{"formula": "trigonal Ga4TeSe2S", "sg": "P3m1, no. 156", "case": "S_i^{×}, 32-atom cell, μ_i = μ_i(pure element)", "xc": "PBEsol+D3(BJ)", "remark": "doubtful: it includes the strain energy of another functional's geometry", "formation enthalpy [eV]": 0.06}
{"formula": "tetragonal VWGe2Si2", "sg": "P4/mmm, no. 123", "xc": "PBEsol", "K_0 [GPa]": 189}
{"formula": "tetragonal HfTiO4 (hafnium titanate)", "sg": "I4_1md, no. 109", "case": "(110) face, 7.1-Å-thick slab", "xc": "MACE-MPA-0 (machine-learned potential)", "surface energy γ [J/m²]": 0.87}
{"formula": "tetragonal Th2Al", "sg": "I4/mcm, no. 140", "case": "(101) face, 6.7-Å-thick slab", "xc": "r2SCAN", "vacuum work function [eV]": 3.14}
{"formula": "orthorhombic Ge2Si", "sg": "Imma, no. 74", "case": "(100) face, 5.9 Å film with H-terminated surfaces", "xc": "r2SCAN", "ionization potential [eV]": 4.78}
{"formula": "trigonal YSc3In4Al4N12", "sg": "P3m1, no. 156", "xc": "PBEsol", "electron effective mass [m₀]": 0.53}
{"formula": "monoclinic Hf2ZrS6", "sg": "C2/m, no. 12", "xc": "PBE+D3(BJ)", "E_f [eV atom⁻¹]": -1.68}
{"formula": "Al4N3P", "sg": "Pm", "case": "neutral Al vacancy (site 1 of 4), under +1.5% of biaxial strain in the (001) plane (on the ordered crystal's own axes), 32-atom cell", "xc": "PBE", "largest host-atom relaxation distance [Å]": 0.556}
{"formula": "tetragonal CuAl", "sg": "P4/mmm, no. 123", "case": "(110) face, 8.2-Å-thick slab", "xc": "PBE", "mean nearest-neighbour (NN) spacing [Å]": 2.594, "slab thickness between the outermost nuclei [Å]": 6.175, "smallest interatomic separation [Å]": 2.559}
{"formula": "monoclinic InTaS2Se2", "sg": "Pm, no. 6", "case": "Sn_In, on 1 of 4 sublattice sites", "xc": "PBE+D3(BJ)", "length of lattice vector a [Å]": 5.832, "b-axis lattice constant [Å]": 3.587, "lattice constant c [Å]": 6.623, "average bond length at the dopant site (5 nearest neighbors) [Å]": 2.648, "volume change per atom [%]": -1.258}
{"formula": "orthorhombic MnCoPdNi", "sg": "Pmm2, no. 25", "xc": "PBE", "total magnetic moment per atom [μB/atom]": 1.57}
{"formula": "Janus PtSSe", "case": "atomically thin sheet, 1L", "xc": "PBE", "calculated E_gap [eV]": 1.52}
{"formula": "As4S3Se3", "sg": "Cm", "case": "sheet, 2 layers", "xc": "PBE+D3(BJ)", "mean nearest-neighbour (NN) spacing [Å]": 2.443, "thickness between the outermost atoms [Å]": 12.23, "average interlayer spacing [Å]": 6.547}
{"formula": "tetragonal ZrRuNiSi2", "sg": "I-4m2, no. 119", "case": "Vac_Si^{×}, 25-atom cell, μ_i = μ_i(pure element)", "xc": "PBE", "formation enthalpy [eV]": 2.93}
{"formula": "monoclinic InGa5Se4S2", "sg": "Cm, no. 8", "case": "atomically thin sheet, 1L", "xc": "PBE+D3(BJ)", "energy of cleavage [J/m²]": 0.30}
{"formula": "W2S5O", "sg": "I4/mmm", "xc": "r2SCAN", "remark": "doubtful: the cell and its end members may not have kept one structure", "energy of mixing ΔE_mix (reference states: WO3 and WS3, both in space group Pm-3m) [meV per atom]": 48.26}
{"formula": "rhombohedral ScGaN2", "sg": "R-3m, no. 166", "case": "(11-20) face, 9.3-Å-thick slab", "xc": "PBE", "ionization potential [eV]": 4.00}
{"formula": "rhombohedral In2SeS", "sg": "R3m, no. 160", "case": "atomically thin sheet, thickness of 3 layers", "xc": "LDA", "remark": "doubtful", "CBM depth below vacuum [eV]": 5.08}
{"formula": "InGa3Te2Se2", "sg": "P3m1", "case": "Sb substituting for Te (next to 3 In), 1 in 8", "xc": "PBE+D3(BJ)", "length of lattice vector a [Å]": 3.963, "volume change per atom [%]": -0.647}
{"formula": "Li2Zn", "sg": "Cm", "case": "neutral Li vacancy (site 2 of 2), 27-atom cell, Zn-rich", "xc": "PET-MAD-S 1.6 (machine-learned potential)", "formation enthalpy [eV]": 0.51}
{"formula": "Na6O2BrCl", "sg": "Fm-3m", "case": "I substituting for Cl, 1 in 4", "xc": "r2SCAN", "calculated largest energy gap near the Fermi level [eV]": 2.649, "calculated energy of the lowest unoccupied state relative to the highest occupied state [eV]": 2.649}
{"formula": "HfSeTe", "case": "sheet, under +2.4% of biaxial strain in its plane", "xc": "r2SCAN", "ionization potential [eV]": 5.18}
{"formula": "bcc iron", "sg": "Im-3m, no. 229", "xc": "PW91", "electronic DOS in a window of about ±0.2 eV centered on the Fermi energy [states/eV per atom]": 0.993, "average band velocity magnitude at E_F [10⁵ m/s]": 3.950, "near-E_F spin polarization [%]": 45.37, "maximum site-projected spin moment [μ_B]": 2.143, "experimental value": "ordered moment = 2.2 μB (bcc, for Fe, 0 K, neutron diffraction)"}
{"formula": "triclinic BiSi15", "sg": "P-1, no. 2", "case": "near configuration", "xc": "r2SCAN", "calculated largest energy gap near the Fermi level [eV]": 0.263, "calculated energy of the lowest unoccupied state relative to the highest occupied state [eV]": 0.000}
{"formula": "3C-silicon carbide", "xc": "PET-OMat-S (machine-learned potential)", "Voigt–Reuss–Hill shear modulus [GPa]": 185.5, "isotropic Young's modulus in the Voigt–Reuss–Hill (VRH) scheme [GPa]": 430.3, "elastic constant C11 [GPa]": 384.2, "elastic constant C12 [GPa]": 124.1, "elastic constant C44 [GPa]": 235.3, "Poisson's ratio (Voigt–Reuss–Hill average)": 0.160, "experimental value": "shear modulus = 168.3 GPa (β, cubic), Young's modulus = 470 GPa (sphalerite), C11 = 390 GPa (cubic), C12 = 142 GPa (zinc blende (3C, beta), quoted earlier experiment), C44 = 256 GPa (β, single crystal, 298 K), Poisson's ratio = 0.2 (chemical vapour deposited)"}
{"formula": "tetragonal HfGeO4 (hafnium germanate)", "sg": "I4_1/a, no. 88", "case": "Vac_Ge^{×}, 24-atom simulation cell", "xc": "PBE", "maximum site-projected spin moment [μ_B]": 0.594}
{"formula": "zinc-blende gallium nitride", "sg": "F-43m, no. 216", "xc": "PBE0@PBE", "calculated smallest direct gap [eV]": 3.387, "experimental value": "band gap = 3.23 eV (cubic, 300 K)"}
{"formula": "tetragonal HfTiN2", "sg": "P4/mmm, no. 123", "case": "(110) face, 8.8-Å-thick slab", "xc": "PBEsol", "vacuum work function [eV]": 2.38}
{"formula": "Zn2SSe", "sg": "P3m1", "case": "Cl substituting for Se (site 2 of 2), 1 in 8", "xc": "SevenNet-0+D3(BJ) (machine-learned potential)", "energy of substitution [eV]": -0.18}
{"formula": "rhombohedral InAl4P5", "sg": "R3m, no. 160", "case": "(11-20) face, 7.8-Å-thick slab", "xc": "PBE+D3", "CBM depth below vacuum [eV]": 4.34}
{"formula": "Li5SbO5", "sg": "C2/m", "xc": "r²SCANh", "calculated largest energy gap near the Fermi level [eV]": 4.598, "calculated energy of the lowest unoccupied state relative to the highest occupied state [eV]": 4.598}
{"formula": "orthorhombic BN (boron nitride)", "sg": "Fmm2, no. 42", "case": "atomically thin sheet, thickness of 5 layers", "xc": "HSE06@PBE", "calculated smallest direct gap [eV]": 5.813, "experimental value": "BN (hexagonal (layered), P63/mmc): smallest direct gap = 6.42 eV (film, 300 K, photocurrent excitation spectroscopy)"}